First-principles data

urea phase IV (CH4N2O) / rVV10 / hole mass (harmonic mean over directions): 2.860 m_e
CdAlPTe (R3m) / r2SCAN / density: 4.643 g/cm³ / mean distance to the nearest neighbour: 2.523 Å / lattice constant a: 4.133 Å / lattice constant c: 21.61 Å / mean distance from the P site to its 4 nearest neighbours: 2.480 Å
C4H6N2Se2Ge (Pmmn) / r2SCAN+D3(BJ) / volume: 14 Å³/atom
Mg2SeS (P-4m2), -3% uniaxial strain along [100], other dimensions held / HSE06 / mean electron mass: 0.26 m_e
Ca2HfS4 (Pbam), on the lattice of Sr2HfS4 / GLLB-SC / hole mass (harmonic mean over directions): 0.879 m_e
Sc4Pd3In (R-3m) / r2SCAN+rVV10 / energy of formation: -0.8 eV/atom
BaAl4 (I4/mmm), +1.5% biaxial strain in the (001) plane, other dimensions held / PBEsol+D3 / density of states within about 0.2 eV of the Fermi level: 0.289 states/eV per atom / energy relative to the unstrained cell: 3.843 meV/atom / mean in-plane stress, positive in tension: 1.728 GPa
alpha-PbO2-type magnesium hydride, -0.8% uniaxial strain along [010] / PBEsol / volume: 10 Å³/atom; vs experiment: unstrained MgH2 (P42/mnm): volume 10.27 Å³/atom (diffraction)
Ge5S3Te2 (Immm) / LDA / volume: 21 Å³/atom
BaSrAgBi (F-43m), -1% biaxial strain in the (111) plane / LAK / energy relative to the unstrained cell: 1.264 meV/atom / mean in-plane stress, positive in tension: -0.507 GPa
TiTaS2Te2 (P3m1) / r2SCAN+D3(BJ) / density: 6.589 g/cm³ / mean distance to the nearest neighbour: 2.553 Å / lattice constant a: 3.548 Å / lattice constant c: 12.67 Å / mean distance from the Ti site to its 3 nearest neighbours: 2.402 Å
Nb3Mn5Co3Zn (P3m1), -0.75% uniaxial strain along [0001] / PBEsol / mean transverse strain: 0.232 %